When Cr2N (chromium heminitride) (P-31m, No. 162) is calculated with LAK, the calculated VBM–CBM gap is 0.00 eV. Experiment gives Cr2N (P-31m) a band gap of 0 eV (metallic, no gap).
We ran B3LYP on Ba2GaSe4 (P21/c) and found that its calculated VBM–CBM gap is 2.41 eV. When it is measured, the band gap is 1.63 eV (UV/vis/NIR diffuse reflectance).
We ran SCAN on CaAlSiN3 (calcium aluminum silicon nitride) (Cc, No. 9) and found that its calculated VBM–CBM gap is 3.81 eV. When CaAlSiN3 (alloy, Cmc21) is measured, the band gap is 5.0 eV.
We ran PBE0 on caesium silver antimony chloride double perovskite (Fm-3m, No. 225) (on the r2SCAN+rVV10 structure) and found that its calculated VBM–CBM gap is 2.78 eV.
When α-SnS (Pnma) is calculated with DFT-HSE06, the calculated VBM–CBM gap is 1.34 eV. Experimentally, SnS (Pnma) has a band gap of 1.16 eV (orthorhombic (GeS-type, Pnma), single crystal, 20 K, x-polarised optical absorption).
When Na2Ga2GeS6 (Fdd2, No. 43) is calculated with r²SCAN0, the calculated VBM–CBM gap is 4.95 eV. Experimentally, it has a band gap of 3.1 eV.
When chalcopyrite TlCuSe2 is calculated with vdW-DF3-opt2, the calculated VBM–CBM gap is 0.00 eV.
We ran TASK on CsBa2SnS4Cl (P2_1/c, No. 14) (on the r2SCAN+rVV10 structure) and found that its calculated VBM–CBM gap is 3.69 eV. In the lab, CsBa2SnS4Cl (α, monoclinic) shows a band gap of 2.6 eV.
When Cu3CdTi4O12 (Im-3, No. 204) is calculated with HSE06+D3, the calculated VBM–CBM gap is 3.27 eV.
We ran DFT-PBEsol on Cs2AgVS4 (Fddd, No. 70) and found that its calculated VBM–CBM gap is 1.39 eV.
When β-AgI (P63mc) (on the r2SCAN+rVV10 structure) is calculated with mBJ, the calculated VBM–CBM gap is 2.83 eV. In the lab, it shows a band gap of 2.8 eV.
When Fe2B2O5 (iron(II) pyroborate) (P-1, No. 2) (on the r2SCAN+U structure) is calculated with DFT-HSE06, the calculated VBM–CBM gap is 3.50 eV. Experimentally, it has a band gap of 3.6 eV (absorption edge from diffuse reflectance).